DFT results

| Crystal | Symmetry | experiment | Functional | Mean atomic volume [Å³ per atom] |
|---|---|---|---|---|
| Cs3Al2GaBi3H3 | R3, No. 146 | - | r2SCAN meta-GGA | 30 |
| Cd3Zn2Te5 | Cm | - | PET-MAD-S 1.6 (machine-learned potential) | 32 |
| YZr4Ru5 | P4/mmm | - | DFT (PBEsol) | 17 |
| ZrTiCoNiGe2 | Pm, No. 6 | - | HISS | 14 |
| V2TaNb2C5 | C2/m, No. 12 | - | DFT (PBEsol) | 10 |
| ordered Al4P2.5As0.5Bi | Pm, No. 6 | - | r2SCAN meta-GGA | 23 |
| SrRuGe3 | P63/mmc, No. 194 | - | PET-OMat-S (machine-learned potential) | 20 |
| MgGa2Se2Te2 | C2 | - | DFT-LDA | 27 |
| BiRhBr6 | C2, No. 5 | - | r²SCAN+D3(BJ) | 31 |
| LaNi4Ga6 | P-6m2, No. 187 | - | DFT (PBEsol) | 15 |
| ordered In0.25Ga0.75P0.75Sb0.25 | Pm, No. 6 | - | GAM | 25 |
| post-perovskite calcium stannate | - | CaSnO3 (Pm-3m): volume 10.97 Å³/atom (diffraction) | B3LYP | 13 |
| ordered Sn0.5Si2.5N4 | F-43m, No. 216 | - | PET-OMAD-S+D3(BJ) (machine-learned potential) | 9 |
| BaSrTi2O6 | R3m | - | DFT-LDA | 12 |
| Zn6Se5Te | P31m, No. 157 | - | r2SCAN meta-GGA | 24 |
| Ge3As2P | C2/m | - | r²SCAN+D3(BJ) | 23 |
| ordered GaTe0.5Se0.5 | C2/m, No. 12 | - | PET-OMAD-S+D3(BJ) (machine-learned potential) | 26 |
| M'-type lutetium tantalate | - | volume 11.92 Å³/atom (diffraction) | DFT (PBEsol) | 12 |
| ordered PtTe1.5Se0.5 | Pmc21, No. 26 | - | DFT (PBEsol) | 23 |
| Pd5Au2Zn2 | C2/m, No. 12 | - | r2SCAN meta-GGA | 15 |
| Mg2Ga2Te2Se3 | C2/m, No. 12 | - | PET-OMAD-S+D3(BJ) (machine-learned potential) | 24 |
| AuCu6Ga | Amm2, No. 38 | - | DFT (PBEsol) | 12 |
| NbFeNiGa | I-4m2, No. 119 | - | r2SCAN meta-GGA | 13 |
| V2W | P-3m1, No. 164 | - | r2SCAN meta-GGA | 14 |
| FeCo2Ni4 | R3m, No. 160 | - | r2SCAN meta-GGA | 11 |
| Ti2Mo | I4/mmm, No. 139 | - | PET-OMAD-S (machine-learned potential) | 16 |
| CrNiMo2B2 | Pnc2, No. 30 | - | PET-OMat-S (machine-learned potential) | 11 |
| CdPbAsSb | Cm, No. 8 | - | HSE06 hybrid DFT | 33 |
| BaPdCuGa | R3m | - | DFT (PBEsol) | 23 |
| PdCuO2 | R-3m | - | CHGNet 0.3.0 (machine-learned potential) | 12 |
| Cu3In | I4/mmm | - | DFT (PBEsol) | 14 |
| Hf3ZrNi4Ga2BiSb | C2, No. 5 | - | DFT (PBEsol) | 18 |